DFT results

Calculations on Mg3Ni7B2 [#166] with r²SCAN yield a bulk elastic modulus of 146 GPa.

Calculations on La2Pt2Zn [#71] with r²SCAN yield a bulk elastic modulus of 98 GPa.

Calculations on AgSbTe2 [#227] with r2SCAN+rVV10 yield a bulk elastic modulus of 58 GPa. As measured, AgSbTe2 (Fm-3m) has a bulk modulus of 45 GPa.

With r²SCAN, we obtain for Zr3Ti3B2S4 [#156] a bulk elastic modulus of 152 GPa.

With r²SCAN, we obtain for CuCdVO4 [#63] a bulk elastic modulus of 116 GPa.

With r2SCAN+rVV10, we obtain for Ac2O3 [#164] a bulk elastic modulus of 111 GPa.

With r²SCAN, we obtain for Zr5C4O [#12] a bulk elastic modulus of 225 GPa.

Calculations on Rb2PdC4 [#164] with r2SCAN+rVV10 yield a bulk elastic modulus of 34 GPa.

Calculations on YCu2BeSi [#107] with GGA-PBE yield a bulk elastic modulus of 108 GPa.

With r2SCAN+rVV10, we obtain for Pd2As [#189] (no spin) a bulk elastic modulus of 162 GPa.

With r²SCAN, we obtain for alpha-PbF2 [#62] a bulk elastic modulus of 52 GPa. Measurements on it find a bulk modulus of 47 GPa (cotunnite type, orthorhombic, high-pressure synchrotron powder XRD).

Calculations on Na2PtO2 [#71] with GGA-PBE yield a bulk elastic modulus of 70 GPa.

Calculations on NbRe [#221] with GGA-PBE yield a bulk elastic modulus of 266 GPa.

With r2SCAN+rVV10, we obtain for TlV3O6(SeO3)2 [#173] a bulk elastic modulus of 46 GPa.

With r²SCAN, we obtain for LiVNi4Ga4 [#166] a bulk elastic modulus of 148 GPa.

With GGA-PBE, we obtain for hexagonal Laves phase TaCr2 a bulk elastic modulus of 243 GPa.